{"compound": "Ni2ZrSi", "space_group": "P63/mmc", "method": "r2SCAN", "volume [Å³ per atom]": 13.7}
{"compound": "Rh2CuGa4", "space_group": "R-3m", "method": "r2SCAN", "density [g/cm³]": 8.88, "energy above competing phases [meV/atom]": 52, "cohesive energy [eV/atom]": 4.18, "states at Fermi level [per eV per atom]": 0.33}
{"compound": "LiSr3GaAs2S2", "space_group": "P2/m", "method": "r2SCAN", "shear modulus [GPa]": 36, "Young's modulus [GPa]": 87}
{"compound": "Ba8Ta7O24", "space_group": "P-3m1", "method": "r2SCAN", "shear modulus [GPa]": 77, "Young's modulus [GPa]": 197}
{"compound": "BiB3S6", "space_group": "Pa-3", "method": "r2SCAN+rVV10", "density [g/cm³]": 4.13, "energy above competing phases [meV/atom]": 15, "cohesive energy [eV/atom]": 4.43}
{"compound": "Ba3LaBC25F5", "space_group": "P3", "method": "r2SCAN", "mean surface energy of the equilibrium shape [J/m²]": 0.60, "share of the equilibrium shape on its main form of face [%]": 62, "flatness of the equilibrium shape": 7.98, "elongation of the equilibrium shape": 1, "formation energy of a 5 nm particle [eV per atom]": -0.823}
{"compound": "Hf2N2Se", "space_group": "P-3m1", "method": "r2SCAN", "magnetic moment [μB per atom]": 0.00}
{"compound": "Be2Si3CN4", "space_group": "P21", "method": "HSE06", "magnetic moment [μB per atom]": 0.00}
{"compound": "V6MoTc2", "space_group": "I4/mmm", "method": "r2SCAN", "mean energy of a set of vacancies [eV]": 3.26}
{"compound": "Li6InN3", "space_group": "P-1", "method": "HSE06", "theoretical band gap [eV]": 2.46}
{"compound": "Zr2Ni5Rh", "space_group": "Amm2", "method": "r2SCAN", "density [g/cm³]": 9.03, "energy above competing phases [meV/atom]": 12, "cohesive energy [eV/atom]": 5.49, "states at Fermi level [per eV per atom]": 0.68}
{"compound": "Heusler Ni2TaGa", "method": "r2SCAN", "density [g/cm³]": 11.77, "energy above competing phases [meV/atom]": 37, "cohesive energy [eV/atom]": 5.39, "states at Fermi level [per eV per atom]": 0.48}
{"compound": "NiSeO4", "space_group": "Cmcm", "method": "r2SCAN+U+rVV10", "density [g/cm³]": 4.87, "energy above competing phases [meV/atom]": -76, "expt.": "density 4.808 g/cm³ (NiSO4 type, 298 K, X-ray density, X-ray powder diffraction)"}
{"compound": "orthorhombic Bi2Se3", "space_group": "Pnma", "method": "r2SCAN+D4", "volume [Å³ per atom]": 28.8, "expt.": "volume 28.11 Å³/atom (diffraction)"}
{"compound": "SrMgZn2(NH2)3F5", "space_group": "P1", "method": "r2SCAN", "magnetic moment [μB per atom]": 0.00}
{"compound": "Ti2CuZnGe2", "space_group": "Pmn21", "system": "(112) facet", "method": "r2SCAN", "surface energy [J/m²]": 1.40}